Computed values

With r2SCAN, we obtain for LaAgRuO₄ (P2₁/c) a density of 7.19 g/cm³, an energy above competing phases of 71 meV/atom, a cohesive energy of 5.37 eV/atom and a states at Fermi level of 0.18 per eV per atom.

With r2SCAN, we obtain for BeNiCr2O5 (Pbam) a net moment of 0.11 μB/atom.

With r2SCAN+U, we obtain for Fe₂TiO₅ (Cc) a density of 4.80 g/cm³ and an energy above competing phases of 61 meV/atom. In experiments on Fe2TiO5 (pseudobrookite, Cmcm), the density is 4.36 g/cm³.

With r2SCAN, we obtain for MgMnGe (P4/nmm) a shear modulus of 45 GPa and a Young's modulus of 111 GPa.

With r2SCAN+rVV10, we obtain for PdCrSe₃ (P3) (remark: the magnetic order is undecided) a largest atomic moment of 3.01 μB, a magnetisation of 0.34 T, a size of the spin polarisation at Fermi level of 13 % and a lead of parallel spins over the best other order of 0.0 meV per magnetic atom.

With HSE06, we obtain for Na₂NiSiO₄ (P2/m) a calculated least direct gap of 4.62 eV.

Calculations on LaYNiS₅ (P2₁/m) with r2SCAN+rVV10 yield an energy of formation of -1.54 eV/atom.

With HSE06, we obtain for Fe₂GeO₅ (Pnnm) an energy of formation of -1.71 eV/atom.

With r2SCAN, we obtain for Ni6AlSi (P4/mmm) an energy of formation of -0.43 eV/atom.

With r2SCAN+rVV10, we obtain for Bi2B9SeS8 (P-3m1) a bulk modulus of 44 GPa.

Calculations on Cu₅InTe₄ (P1) with r2SCAN+rVV10 yield a density of 6.74 g/cm³, an energy above competing phases of 26 meV/atom, a cohesive energy of 3.48 eV/atom and a states at Fermi level of 0.07 per eV per atom.

Calculations on FeO₂ (I4̄2d) with r2SCAN yield a volume of 14.8 Å³/atom. Experimentally, FeO2 (P1) has a volume of 14.21 Å³/atom (diffraction).

With the RPA on a reaction (on r2SCAN's orbitals), we obtain for AlGeSe (P6₃mc) an energy to give off solid Se by the RPA of 1.95 eV per Se atom.

Calculations on Ge₂ON₂ (C2/m) with r2SCANh yield an energy of formation of -0.55 eV/atom.

With PBEsol, we obtain for Tc3MnRu3B3 (P63mc) a volume of 11.0 Å³/atom.

Calculations on Ga5As3P2 (Cmc21) with a photovoltaic cell's simulation (drift-diffusion, with HSE06's gap and AMSET on r2SCAN's bands) yield a cell efficiency under the lamp of 22.2 %, a fill factor under the lamp of 75 %, a short-circuit current per watt under the lamp of 452 mA/W and an open-circuit voltage under the lamp of 0.66 V.